Cd12Ge17B8O58 (P-4) | r²SCANh | calculated band-gap energy 3.65 eV; vs lab value: Cd12Ge17B8O58 (phase not stated): band gap 4.27 eV (powder)
dolerophanite (Cu2O(SO4)) | r²SCAN0 | calculated band-gap energy 4.79 eV
Ga4SnSe7 (Pc) | HSE06, corrected for spin-orbit coupling | calculated band-gap energy 2.47 eV; vs lab value: band gap 2.55 eV (monoclinic, single crystal)
monoclinic NaSbS2 (C2/c) | HSEsol | calculated band-gap energy 1.39 eV; vs lab value: band gap 1.73 eV (monoclinic, powder, 300 K, UV-Vis diffuse reflectance)
xenotime TmPO4 | DFT-HSE06 (remark: 4f levels left out) | calculated band-gap energy 8.12 eV
Ba(IO3)2·H2O (C2/c) | PBE0 | calculated band-gap energy 6.07 eV
EuB6 (Pm-3m) | HSE06+D3 | calculated band-gap energy 0.00 eV
Cs2Ba3(P2O7)2 (P212121), at the r2SCAN geometry | HSE06 with spin-orbit coupling | calculated band-gap energy 6.59 eV
skutterudite CoP3 | HSEsol | calculated band-gap energy 0.00 eV; vs lab value: band gap 0.43 eV (skutterudite, 298 K)
zinc-blende ZnTe, at the r2SCAN+rVV10 geometry | LC-ωPBE | calculated band-gap energy 6.73 eV; vs lab value: band gap 2.26 eV
NaCl-type CaSe | vdW-DF-cx | calculated band-gap energy 1.97 eV; vs lab value: band gap 3.85 eV
HgCdSBr (Cmmm) | HSE06+D3 | calculated band-gap energy 0.00 eV; vs lab value: HgCdSBr (orthorhombic): band gap 2.41 eV